{"formula": "PtCaSi(0 0 1)", "sg": "P2_1/c, #14", "case": "Si termination above Ca", "xc": "r²SCAN", "displacement of surface silicon atoms away from the middle of the slab [angstrom]": -0.04}
{"formula": "SbAsTe3(2 0 1)", "sg": "C2/m, #12", "case": "Te termination above Te and As, from the bulk band edges", "xc": "HSE06", "valence band maximum below the vacuum level [eV]": 4.87}
{"formula": "Zn2Sn2Sb3P", "sg": "C2", "case": "(100) surface, ending in half a plane of Sb over ZnSn", "xc": "r2SCAN+rVV10", "displacement of surface antimony atoms away from the middle of the slab [angstrom]": 0.11}
{"formula": "cubic VBaO3(1 1 1)", "case": "a half-occupied layer of V termination above BaO3", "xc": "r²SCAN", "mean of the two principal surface stresses (tension positive) [N/m]": -2.9}
{"formula": "cubic ZnS(1 1 0)", "case": "ZnS termination above ZnS, from the bulk band edges", "observed": "ionisation energy = 7.5 eV ((110) face, photoemission)", "xc": "HSE06", "valence band maximum below the vacuum level [eV]": 6.76}
{"formula": "Bi2W2O9", "sg": "Pbcn", "case": "(100) surface, ending in half a plane of O over O and W, from the bulk band edges", "xc": "r²SCAN", "valence band maximum below the vacuum level [eV]": 8.28}
{"formula": "GaSb", "case": "P migration by the interstitial mechanism, zinc-blende, charge +1", "xc": "CCSD(T) embedded in RPA+", "remark": "The region's orbitals weren't clearly set apart from the rest in both structures, so the two regions may not be alike; The program warned of embedding_orbital_count_uncertain", "migration energy Em for 3D transport [eV]": 0.58}
{"formula": "VTe2", "sg": "C2/m", "xc": "r2SCAN+rVV10", "out-of-plane distance between a layer's outermost nuclei [angstrom]": 3.70, "basal spacing of the crystal [angstrom]": 6.44, "closest interlayer contact distance [angstrom]": 3.76}
{"formula": "MgBaAsF", "sg": "P4/nmm, #129", "case": "K incorporated on the Ba sublattice", "xc": "DD-RSH-CAM", "acceptor ionization energy (0/−1) [eV]": 0.09, "(0/−1) thermodynamic transition level below the conduction band edge [eV]": 2.55}
{"formula": "pyrochlore Sc2Si2O7", "sg": "Fd-3m, #227", "case": "Si vacancy, at the allowed chemical potentials that minimize its formation energy", "xc": "r2SCAN with HSE06 band edges", "remark": "further charges may be stable", "defect formation energy at mid-gap [eV]": 4.28}
{"formula": "Cu3Au-type Ir3Ta(1 1 0)", "case": "2 Ir termination above TaIr", "xc": "r²SCAN", "work function [eV]": 4.49}
{"formula": "C6H6CuN8O4(1 0 -2)", "sg": "P2_1/c, #14", "case": "a half-occupied layer of H termination above a half-occupied layer of H and CH, from the bulk band edges", "xc": "HSE06", "valence band maximum below the vacuum level [eV]": 7.03}
{"formula": "TaInSr2O6", "sg": "I4/m, #87", "case": "Sr vacancy, at the allowed chemical potentials that minimize its formation energy", "xc": "r2SCAN with HSE06 band edges", "remark": "The perfect crystal gains by a distortion that a defect or a carrier set off in another calculation, so it is probably unstable at 0 K, and these numbers are for the undistorted form", "E_f(q = +3, EF = E_VBM) [eV]": 1.26, "E_f(q = +2, EF = E_VBM) [eV]": 2.02, "E_f(q = +1, EF = E_VBM) [eV]": 3.08, "E_f(q = 0, EF = E_VBM) [eV]": 4.31, "E_f(q = -1, EF = E_VBM) [eV]": 4.66, "E_f(q = -2, EF = E_VBM) [eV]": 5.93}
{"formula": "baddeleyite-type NbON", "sg": "P21/c", "case": "interstitial N", "xc": "r2SCAN with HSE06 band edges", "remark": "further charges may be stable", "(+3/+1) thermodynamic transition level above the valence band edge [eV]": 0.80, "(+3/+1) thermodynamic transition level below the conduction band edge [eV]": 1.96, "(+1/−1) thermodynamic transition level above the valence band edge [eV]": 1.71, "(+1/−1) thermodynamic transition level below the conduction band edge [eV]": 1.05}
{"formula": "ZrHf7O16", "sg": "P-1, #2", "case": "O vacancy, Wyckoff position 2i (0.24, 0.95, 0.36)", "xc": "r2SCAN with HSE06 band edges", "remark": "further charges may be stable", "emission bandwidth at room temperature for hole capture by a center of charge +1 [eV]": 0.64}
{"formula": "NiW0.5Mo0.5O4", "sg": "P2/c", "case": "random alloy", "xc": "r2SCAN+U", "average tungsten–oxygen nearest-neighbour (NN) separation [angstrom]": 1.94, "average molybdenum–oxygen nearest-neighbour (NN) separation [angstrom]": 1.94}